Zr6Al2GaC3 (C2/m, No. 12), -1% (001) biaxial strain by r²SCAN+SOC => DOS within ~0.4 eV of EF 0.358 states/eV per atom, strain energy 3.260 meV atom⁻¹, avg. in-plane stress (+ = tension) -3.073 GPa
MgPtIn (F-43m, No. 216) by PET-OMAD-S (machine-learned potential) => atomic volume 20.9 Å3/atom
Ti3MoSi2 (P-3m1, No. 164) by PBEsol => ΔHf -0.63 eV/atom
Zn6HfO8 (Fm-3m, No. 225) by SevenNet-l3i5 (machine-learned potential) => ΔHf -1.65 eV/atom
B2AsSb (P-4m2), -0.75% uniaxial strain along [001] by PBEsol => calculated minimum direct band gap 0.791 eV
rhombohedral Bi2Se3, uniaxial [0001] strain of -4.5%, laterally clamped by rVV10 => lowest q = 0 optical phonon frequency ν_opt (minus sign if imaginary) 44.83 cm^-1
In4Al2NSbAs4 (Pm), +1.5% uniaxial strain along [100] by PBEsol => strain energy 1.360 meV atom⁻¹, uniaxial stress (+ tensile, − compressive) 1.151 GPa
IrNi2GaB (P4/mmm, No. 123) by PET-OMat-S (machine-learned potential) => ΔHf -0.20 eV/atom
NbVN2 (P3m1, No. 156) by PET-MAD-S 1.6 (machine-learned potential) => VRH shear modulus G 37.94 GPa, VRH Young's modulus 107.8 GPa, elastic constant C11 273.5 GPa, elastic constant C12 191.2 GPa, elastic constant C13 191.6 GPa, elastic constant C33 343.8 GPa
Ti2VAlN2 (Imm2, No. 44) by PBEsol => VRH shear modulus G 87.51 GPa, VRH Young's modulus 227.7 GPa, polarization-averaged intraband plasma energy 3.037 eV, (ρλ)_avg over directions 14.56 10⁻¹⁶ Ω m², Hill-averaged Poisson ratio 0.301, longitudinal sound velocity vl (polycrystalline) 7.978 km s⁻¹
Ca4P2HI (R-3m, No. 166) by HSE06 => calculated bandgap 2.32 eV
Al3GaP2As2 (Pmm2, No. 25) by LDA => atomic volume 21.2 Å3/atom
ScYIr4 (F-43m, No. 216) by PET-MAD-S 1.6 (machine-learned potential) (remark: without LO-TO splitting) => top zone-centre optical mode 229 cm^-1
PtGe2 (Fm-3m) by HSE12s+SOC => atomic volume 17.9 Å3/atom; vs experiment: PtGe2 (Pnnm): volume 17.39 Å³/atom (diffraction)
KMg4As3 (R-3m) by PET-MAD-S 1.6 (machine-learned potential) => ΔHf -0.81 eV/atom
TaIrCu4 (F-43m) by BLYP => ΔHf -0.13 eV/atom
AgRhS2 (P-3m1, No. 164) by SG4 => VRH shear modulus G 13.16 GPa, VRH Young's modulus 38.05 GPa, elastic constant C11 168.1 GPa, elastic constant C12 98.03 GPa, elastic constant C13 95.72 GPa, elastic constant C33 144.0 GPa
TiSiO4 (I-4m2, No. 119) by mTASK => calculated bandgap 5.20 eV
Ti2GeSi3 (P4/mmm) by HSE06 => DOS within ~0.4 eV of EF 0.525 states/eV per atom
TiZrB4 (P6/mmm) by r2SCAN => atomic volume 9.4 Å3/atom
ordered Mg0.75Zn0.25Se (R-3m, No. 166) by revPBE0+SOC => calculated bandgap 2.46 eV
Zr2AlN (R3m, No. 160) by LDA (remark: doubtful: it includes the strain energy of another functional's geometry) => ΔHf -1.30 eV/atom
LaIrGa3 (I4mm, No. 107) by PBEsol => DOS within ~0.2 eV of EF 0.578 states/eV per atom, VRH shear modulus G 32.41 GPa, VRH Young's modulus 87.71 GPa, elastic constant C11 138.0 GPa, elastic constant C12 61.29 GPa, elastic constant C13 87.91 GPa
MnFe2Rh (I4/mmm, No. 139) by BEEF-vdW (remark: doubtful: it relaxed to a cell whose proportions differ from the given one's by over 8%) => atomic volume 13.3 Å3/atom
FePt2Pd (P4/mmm, No. 123) by PET-OMat-S (machine-learned potential) (remark: not the ground state) => ΔHf -0.20 eV/atom
ordered TaGe0.75Sn0.25 (Pm, No. 6) by r²SCAN+SOC => DOS within ~0.2 eV of EF 0.513 states/eV per atom
Ti2Nb4N3 (Cm, No. 8) by PBEsol (remark: without LO-TO splitting) => top zone-centre optical mode 624 cm^-1
Ga2Al3PSb4 (R3m, No. 160) by HSE06 => calculated bandgap 0.64 eV
YHf2B6 (P6/mmm) by r2SCAN => atomic volume 10.6 Å3/atom
In2Al4P5As (P3m1, No. 156) by PBEsol => ΔHf -0.41 eV/atom
TiIrAgGa (F-43m, No. 216) by r2SCAN => atomic volume 15.2 Å3/atom
Nb2W3Al (R-3m), on the lattice of Nb2V3Al by vdW-DF3-opt2 => DOS within ~0.2 eV of EF 0.466 states/eV per atom